Simulation summary

Task: estimate the PBEsol result for hexagonal CrSb (chromium antimonide) [P63/mmc, hexagonal] (at the lattice parameters of TiSb).
Answer: mean density of states in a window of roughly ±0.2 eV centred on E_F 0.602 states/eV per atom, spin polarisation near the Fermi level 63.68 % and maximum local spin moment 2.882 μ_B
In the lab, CrSb (P63/mmc) shows an ordered moment of 3.2 μB (for Cr, give or take 0.4, at 25 K, by polarised neutron diffraction, on a single crystal).

Task: estimate the LDA result for bcc niobium.
Answer: mean density of states in a window of roughly ±0.2 eV centred on E_F 1.435 states/eV per atom and mean carrier speed at the Fermi energy 5.880 10⁵ m/s

Task: estimate the PBEsol result for orthorhombic TaWMoP3 [Amm2, orthorhombic].
Answer: mean density of states in a window of roughly ±0.2 eV centred on E_F 0.423 states/eV per atom

Task: estimate the r2SCAN result for hexagonal AuCd [P63/mmc, hexagonal].
Answer: mean density of states in a window of roughly ±0.2 eV centred on E_F 0.253 states/eV per atom and mean carrier speed at the Fermi energy 11.75 10⁵ m/s